At the DFT-HSE06 level, VMo8 in I4/mmm (biaxially strained by +2.4% in the (001) plane) shows a computed band gap of 0.00 eV. According to vdW-DF2, YIrP in P-6m2 has a formation energy of -1.11 eV/atom. According to SCAN, CaPt2GaSi in P4/nmm has a formation energy of -1.12 eV/atom. At the DFT-r2SCAN level, ZrOsCoGa in F-43m shows an elastic constant C44 of 103.0 GPa, a Poisson's ratio (Hill average) of 0.301, a longitudinal speed of sound in a polycrystal of 5.400 km/s, a transverse speed of sound in a polycrystal of 2.883 km/s and an elastic Debye temperature of 390.8 K. At the PBE0 level, MgSnCl6 in P312 shows a computed smallest direct gap of 3.941 eV. At the DFT-PBEsol level, CoNi2 in Cmcm shows a lowest optical phonon at the zone centre (negative if imaginary) of 188.9 cm⁻¹. At the DFT-HSE06 level, Bi4SnTe4 in C2/m shows a computed band gap of 0.00 eV. At the DFT-r2SCAN level, Hf2N2O in C2/m (+2% biaxial strain in the (001) plane) shows a mean electron effective mass of 1.09 m_e. At the DFT-PBEsol level, Eu2STe in P4/mmm (+3% uniaxial strain along [100], other dimensions held) shows a computed band gap of 0.00 eV. According to DFT-HSE06, TaNb2MoW12 in Fmmm has a volume of 16.1 Å³/atom. At the DFT-r2SCAN level, Rb2PbTe2 in Ibam (biaxially strained by +0.75% in the (001) plane) shows a hole mass (harmonic mean over directions) of 1.658 m_e, an energy relative to the unstrained cell of 0.426 meV/atom and a mean in-plane stress, positive in tension of 0.198 GPa. According to DFT-r2SCAN, SrSe (strontium monoselenide) in Pm-3m (same cell size and shape as BaSe) has a mean electron effective mass of 0.43 m_e. According to rVV10, CH8N4O4Te in P-1 has a hole mass (harmonic mean over directions) of 2.771 m_e, a shear modulus (Hill average) of 7.64 GPa, a Young's modulus (Hill average) of 20.12 GPa and a Poisson's ratio (Hill average) of 0.316. According to DFT-PBEsol, Zr2Fe3Co in P63/mmc has a formation energy of -0.30 eV/atom. At the mBEEF level, Pt3Ni4 in C2/m shows a density of states within about 0.2 eV of the Fermi level of 0.906 states/eV per atom, a spin polarisation near the Fermi level of -64.25 % and a largest spin moment on one atom of 0.934 μB. According to DFT-HSE06, LaAgSbF in P4/nmm has a computed band gap of 0.20 eV. At the r2SCAN+D3(BJ) level, C14H14N4O6 in P-1 shows a computed smallest direct gap of 2.283 eV. At the vdW-DF2 level, Sc2Hg3Sb4 in P-43m (+3.6% strain along the [110] axis, no transverse cell relaxation) (remark: doubtful: the gap is so narrow that the bands may be inverted) shows a mean electron effective mass of 0.08 m_e. At the vdW-DF-cx level, CdAg4As2 in R-3m (remark: doubtful: it includes the strain energy of another functional's geometry) shows a formation energy of 0.09 eV/atom. According to PET-OMat-S (machine-learned potential), Sc2PAs in P63/mmc has a volume of 20.0 Å³/atom. According to mBEEF, cesium sodium scandium chloride double perovskite (biaxially strained by +1% in the (001) plane) has a computed band gap of 4.49 eV. At the DFT-PBEsol level, RhCo4Ni in P3m1 shows a computed band gap of 0.00 eV. At the DFT-r2SCAN level, TaVPt8 in Cmmm shows a volume of 15.2 Å³/atom. At the DFT-HSE06 level, Ta2MnFeIr2Al2 in P-4m2 shows a volume of 14.1 Å³/atom. At the HLE17 level, SrCuSeF in P4/nmm (biaxially strained by -1.5% in the (001) plane) shows an onset of strong absorption (10 per μm) of 3.466 eV, a reflectance at 589 nm of 16.67 %, a refractive index at 589 nm of 2.380, an extinction coefficient at 589 nm of 0.000, a refractive index at 193 nm of 1.988 and an extinction coefficient at 193 nm of 1.112. According to DFT-PBEsol, Fe5Co3PtNi in P4mm (-1% strain applied along the [110] axis) has a volume of 11.4 Å³/atom. According to HSE06+BSE, SiP2O7 in P63/m has a binding energy of the lowest direct exciton of 1.014 eV and a refractive index at 589 nm with excitons of 1.634. At the PET-OMat-S (machine-learned potential) level, W2Ru5 in R-3m shows a volume of 14.6 Å³/atom. At the M08-SO level, Ag2HgSiS3Te in Cm shows a computed smallest direct gap of 3.248 eV. According to DFT-r2SCAN, B1 zirconium mononitride has a volume of 12.1 Å³/atom. Measurements on it find a volume of 11.99 Å³/atom (diffraction). At the MACE-MPA-0 (machine-learned potential) level, SrCa2Ni9 in R-3m shows a volume of 15.0 Å³/atom. At the SevenNet-0 (machine-learned potential) level, Hg8S6TeSe in Pm shows a volume of 28.7 Å³/atom.